Within DFT-r2SCAN, SrCO3 (strontium carbonate) (R3m, no. 160) (+0.75% uniaxial strain along [0001]) (remark: without LO-TO splitting) is found to have a highest zone-center phonon frequency of 1437 cm-1. In the lab, unstrained SrCO3 (Pnma) shows a highest zone-centre phonon of 1546 cm⁻¹ (298 K, Raman spectroscopy). CdCu2SiSe4 (Pmn21, no. 31) was studied in DFT-r2SCAN (remark: without LO-TO splitting), where its highest zone-center phonon frequency equals 412 cm-1. Within DFT-PBEsol, InY2 (P63/mmc, no. 194) (+2.4% uniaxial strain along [1-100]) (remark: without LO-TO splitting) is found to have a highest zone-center phonon frequency of 167 cm-1. Within MACE-MPA-0 (machine-learned potential), Al5P2As2Sb (R3m, no. 160) (at 3 GPa) (remark: without LO-TO splitting) is found to have a highest zone-center phonon frequency of 459 cm-1. Within DFT-PBEsol, MoO3 (molybdenum trioxide) (P63, no. 173) (remark: without LO-TO splitting) is found to have a highest zone-center phonon frequency of 967 cm-1. When MoO3 (α, orthorhombic, Pnma) is measured, the highest zone-centre phonon is 995 cm⁻¹ (powder, Raman-active modes only, Raman scattering). Within MACE-MPA-0 (machine-learned potential), CsNO3 (cesium nitrate) (R3m, no. 160) (remark: without LO-TO splitting) is found to have a highest zone-center phonon frequency of 1311 cm-1. chalcopyrite CuBSe2 (I-42d) (-3% uniaxial strain along [110]) was studied in DFT-r2SCAN (remark: without LO-TO splitting), where its highest zone-center phonon frequency equals 594 cm-1. V3HfCN2 (Imm2, no. 44) was studied in MACE-MPA-0 (machine-learned potential) (remark: without LO-TO splitting), where its highest zone-center phonon frequency equals 702 cm-1. Zn3CaS2Se2 (R3m, no. 160) was studied in DFT-r2SCAN (remark: without LO-TO splitting), where its highest zone-center phonon frequency equals 337 cm-1. Within DFT (LDA), B2NP (P-4m2, no. 115) (at 2 GPa) (remark: without LO-TO splitting) is found to have a highest zone-center phonon frequency of 936 cm-1. Pb3Si5 (I-42m, no. 121) (on the lattice of Sn3Si5) was studied in DFT-PBEsol (remark: without LO-TO splitting), where its highest zone-center phonon frequency equals 475 cm-1. Within r2SCAN+D3(BJ), ZnBiI (Cmcm) (on the lattice of ZnSbI) (remark: without LO-TO splitting) is found to have a highest zone-center phonon frequency of 207 cm-1. Within DFT-PBEsol, NiIrMnV (Pmmm, no. 47) (-2% uniaxial strain along [100]) (remark: doubtful; without LO-TO splitting) is found to have a highest zone-center phonon frequency of 271 cm-1. Within DFT-PBEsol, Al2GaN3 (I-4m2, no. 119) (-2% biaxial strain in the (001) plane) (remark: without LO-TO splitting) is found to have a highest zone-center phonon frequency of 795 cm-1. BiCu2LaO2Se2 (P4mm, no. 99) (+1.5% biaxial strain in the (100) plane, other dimensions held) was studied in MACE-MPA-0 (machine-learned potential) (remark: without LO-TO splitting), where its highest zone-center phonon frequency equals 367 cm-1. BiNaTe2 (R3m, no. 160) was studied in DFT-PBEsol (remark: without LO-TO splitting), where its highest zone-center phonon frequency equals 144 cm-1. Within PET-OMat-S (machine-learned potential), MgCdSn2Sb4 (I-4) (remark: without LO-TO splitting) is found to have a highest zone-center phonon frequency of 236 cm-1. KAuO2 (C2/m) was studied in DFT-PBEsol (remark: without LO-TO splitting), where its highest zone-center phonon frequency equals 585 cm-1. Within DFT-r2SCAN, monoclinic magnesium tungstate (+1.12% shear strain between [100] and [010]) (remark: without LO-TO splitting) is found to have a highest zone-center phonon frequency of 921 cm-1. As measured, unstrained MgWO4 (wolframite, P2/c) has a highest zone-centre phonon of 916.8 cm⁻¹ (single crystal, Raman scattering). Within DFT-HSE06, hcp cadmium (P63/mmc, no. 194) (-0.75% uniaxial strain along [11-20]) (remark: without LO-TO splitting) is found to have a highest zone-center phonon frequency of 104 cm-1. Within DFT-HSE06, SnMg3SrN4 (Cm, no. 8) (+1.5% biaxial strain in the (001) plane) (remark: without LO-TO splitting) is found to have a highest zone-center phonon frequency of 729 cm-1. Sn2PbMgTe4 (P2/m, no. 10) was studied in PET-OMAD-S (machine-learned potential) (remark: without LO-TO splitting), where its highest zone-center phonon frequency equals 167 cm-1. SbGaPAs (R3m, no. 160) was studied in DFT-r2SCAN (remark: without LO-TO splitting), where its highest zone-center phonon frequency equals 380 cm-1. Within DFT-PBEsol, La2Si (Cmcm, no. 63) (remark: without LO-TO splitting) is found to have a highest zone-center phonon frequency of 254 cm-1.